{"compound": "Al2Ge", "space_group": "Cmcm", "method": "DFT-r2SCAN", "net magnetization [Bohr magnetons per atom]": 0.00}
{"compound": "Ga3P4", "space_group": "P3", "method": "r2SCAN+rVV10", "computed minimum vertical gap between the valence and conduction bands [eV]": 0.84}
{"compound": "InZnSc", "space_group": "F-43m", "method": "SCAN", "net magnetization [Bohr magnetons per atom]": 0.00}
{"compound": "Bi4OTe3IF3", "space_group": "R-3m", "method": "r2SCAN+rVV10", "density [g/cm^3]": 7.36, "signed distance to the hull of all other phases (positive above) [meV/atom]": 114, "atomisation energy per atom [eV/atom]": 3.19}
{"compound": "vanadium(IV) oxide(B)", "method": "DFT-r2SCAN", "average volume per atom [Å3/atom]": 11.3, "observed": "volume 11.42 Å³/atom (diffraction)"}
{"compound": "CoTa2S6", "space_group": "P-1", "method": "r2SCAN+rVV10", "average volume per atom [Å3/atom]": 19.6}
{"compound": "Rh4Al2FeMnO12", "space_group": "P-6m2", "method": "r2SCAN+U", "average volume per atom [Å3/atom]": 10.3}
{"compound": "Heusler SnFeNi2", "system": "(331) slab", "method": "DFT-r2SCAN", "vacuum work function [eV]": 4.34}